Calculated properties

GaO₈RbSe₂ (#150) was studied in r2SCAN+rVV10, where its formation energy equals -1.22 eV per atom.

Within r2SCAN with the gap of HSE06, with independent particles, CaCuO₂ (#123) is found to have a thin-film extinction coefficient (k) at λ = 248 nm of 0.69 and a film refractive index at 248 nm of 1.79.

Within DFT-HSE06, KPt₂Se₃ (#166) is found to have a lattice contribution to the a-axis thermal conductivity at 300 K (HSE06 + BTE) of 3.69 W/mK, a lattice contribution to the thermal conductivity along b at 300 K (Boltzmann transport, HSE06 hybrid functional) of 3.69 W/mK, a κL,c (300 K, BTE, HSE06) of 0.45 W/mK, a HSE06 BTE mean free path Λ50 at 50% thermal conductivity accumulation at 300 K of 38.4 nm, an orientation-averaged phonon thermal conductivity at 300 K excluding phonon-isotope scattering (BTE with the HSE06 hybrid functional) of 2.68 W/mK and a HSE06-BTE ratio of four-phonon to total scattering for heat-conducting modes at T = 300 K of 10.6 %.

a (213̄1)-oriented In₄NiRhTm₃ surface (#174) (ISPIN = 1) was studied in r2SCAN+rVV10, where its surface energy per unit area equals 1.53 J/m².

barium zirconium borate (BaZr(BO₃)₂) (#167) was studied in DFT-HSE06, where its lattice contribution to the a-axis thermal conductivity at 300 K (HSE06 + BTE) equals 2.43 W/mK, its lattice contribution to the thermal conductivity along b at 300 K (Boltzmann transport, HSE06 hybrid functional) equals 2.43 W/mK, its κL,c (300 K, BTE, HSE06) equals 1.88 W/mK, its HSE06 BTE mean free path Λ50 at 50% thermal conductivity accumulation at 300 K equals 7.7 nm, its orientation-averaged phonon thermal conductivity at 300 K excluding phonon-isotope scattering (BTE with the HSE06 hybrid functional) equals 2.28 W/mK and its HSE06-BTE ratio of four-phonon to total scattering for heat-conducting modes at T = 300 K equals 25.5 %.

Ga5As3S3 (Pmm2) was studied in DD-RSH-CAM with spin-orbit coupling, where its theoretical band-gap energy equals 1.98 eV.

BiHgLi₂ (#225) was studied in r2SCAN+rVV10, where its atomic volume equals 20.1 Å³/atom.

ZnCrF5 (C2/c) was studied in r2SCAN+U, where its atomic volume equals 12.0 Å³/atom.

Within DFT-HSE06, Mg4TeSe2S (Pmn21) is found to have a theoretical band-gap energy of 3.62 eV.

Within r2SCAN+rVV10, indium(I) sulfide (In₂S) (#166) is found to have a B0 of 42 GPa.

TaPt (Pmma) was studied in r2SCAN, from the Fermi surface, where its direction-averaged plasma frequency equals 5.03 eV.

Within DFT-r2SCAN, a (101) slab of potassium tetraperoxoniobate (K₃Nb(O₂)₄) (#121) (remark: may be polar) is found to have a surface energy per unit area of 0.62 J/m².

Co₂Ir (#8) was studied in DFT-r2SCAN, where its maximum local magnetic moment equals 2.08 μB, its μ_0M_s equals 1.38 T, its magnitude of the spin polarisation P at the Fermi energy equals 46 % and its E(lowest non-FM order) − E(FM) equals 70 meV per magnetic atom.

Within DFT-r2SCAN, MgZn3O4 (Pmn21) (temperature: 300) is found to have a highest principal lattice thermal conductivity (LTC) at 300 K from an r2SCAN phonon BTE calculation of 30.35 W/mK, a directionally averaged lattice thermal conductivity κl at 300 K for a monoisotopic composition (Peierls–Boltzmann equation, r2SCAN) of 29.16 W/mK, a τ_4ph⁻¹/τ_tot⁻¹ for heat-carrying modes (r2SCAN-BTE, T = 300 K) of 7.8 %, a cutoff MFP giving half of the total lattice thermal conductivity at 300 K by the BTE with the r2SCAN meta-GGA of 133.0 nm, an aa component of the lattice thermal conductivity tensor at 300 K (BTE with r2SCAN force constants) of 26.08 W/mK and a lattice thermal conductivity along the b axis at 300 K (BTE, r2SCAN) of 25.27 W/mK.

Ca₆O₈V (#225) was studied in DFT-HSE06, where its theoretical band-gap energy equals 3.03 eV.

Within an optimally tuned hybrid (PBE-based, with a spin-orbit correction), chalcopyrite CdGeP2 (I-42d) is found to have a theoretical direct–fundamental bandgap difference (optimally tuned hybrid functional) of 0.00 eV.

Within r2SCAN+rVV10, BiO₂Zr₂ (#139) is found to have a formation energy of -2.43 eV per atom.

Within phonons alone in r2SCAN, at 300 K, Al₂Li₃ (#166) is found to have a r2SCAN electron mean free path at 300 K of 16.6 nm.

Within derived from Eliashberg theory (on r2SCAN's linear response, with PBEsol's spin-orbit correction), Y3SbSe2 (Immm) is found to have a superconducting thermodynamic critical field Bc at T = 0 K of 6 mT.

Within DFT-r2SCAN, Al₃Cu₇Pr₂ (#10) is found to have a room-temperature resistivity of 19.3 micro-ohm cm.

Within DFT-r2SCAN, AlF₃H₂Rb₂ (#65) is found to have a density ρ of 2.96 g/cm3, a decomposition energy (negative if stable) of 27 meV per atom and an energy of cohesion of 3.77 eV per atom.

Within r2SCAN+rVV10, In₂S₆Zn₃ (#156) is found to have a formation energy of -0.81 eV per atom.

Within r2SCAN+rVV10, a (101)-oriented Bi₂Ca surface (#63) is found to have a vacuum work function of 3.71 eV.

Within r2SCAN with the gap of HSE06, with independent particles, K3Tl(TeO3)2 (P-3) is found to have a thin-film extinction coefficient (k) at λ = 532 nm of 0.00 and a film refractive index at 532 nm of 1.91.

a (001)-oriented FeGe₂Nd surface (#11) was studied in DFT-r2SCAN, where its surface energy per unit area equals 1.11 J/m².

Ni2MnTi3(AsO4)6 (R3) was studied in r2SCAN+U (remark: the magnetic order is undecided), where its maximum local magnetic moment equals 4.10 μB, its μ_0M_s equals 0.02 T and its E(lowest non-FM order) − E(FM) equals -5 meV per magnetic atom.

As₂Sc₅ (#15) was studied in DFT-r2SCAN, where its atomic volume equals 21.4 Å³/atom.

LiNi₃Y₄ (#139) was studied in r2SCAN, from the Fermi surface, where its direction-averaged plasma frequency equals 4.00 eV.

AgAl₃As₂Te₂ (#42) was studied in DD-r2SCANH with spin-orbit coupling, where its theoretical band-gap energy equals 1.94 eV.

spinel ZnFe2O4 (Fd-3m) was studied in r2SCAN+U, where its theoretical smallest direct gap equals 1.91 eV. As measured, it has a smallest direct gap of 2.3 eV (spinel, optical).

CdZnTe2 (I-42d) was studied in Boltzmann equation in r2SCAN, where its fraction of the phonon thermal conductivity carried by interband tunneling at 300 K (r2SCAN BTE) equals 2.00 %, its ratio of κL in the most conductive direction to that in the least conductive at 300 K (Boltzmann transport, r²SCAN) equals 1.09, its r2SCAN BTE phonon thermal conductivity κph in the direction of poorest heat conduction at 300 K equals 5.20 W/mK, its ⟨Γ/ω⟩ (phonon BTE, r2SCAN, 300 K) equals 1.40 % and its isotropic average of the lattice thermal conductivity at 300 K at the r2SCAN level equals 5.5 W/mK. In experiments on Cd0.5Zn0.5Te (alloy, F-43m), the thermal conductivity is 2.473 W/(m K) (295 K, photopyroelectric diffusivity and effusivity).

Ag3Cd2 (C2/m) (spin-orbit: if heavy) was studied in DFT-r2SCAN, where its electrical resistivity due to phonon scattering at 300 K in the direction of highest conductivity (r²SCAN plus any spin-orbit coupling correction) equals 3.55 micro-ohm cm, its resistivity anisotropy ρ_max/ρ_min (r2SCAN, with any spin-orbit correction) equals 1.17, its Ziman resistivity ρe-ph at T = 77 K (r²SCAN plus SOC correction, if any) equals 0.82 micro-ohm cm, its d ln ρe-ph/dT at T = 300 K (r2SCAN, SOC-corrected where applicable) equals 0.342 % per K, its Drude momentum relaxation time of electrons at 300 K in r2SCAN, with any spin-orbit coupling correction included equals 15.9 fs and its Drude plasma frequency from r2SCAN, SOC-corrected where applicable equals 8.99 eV.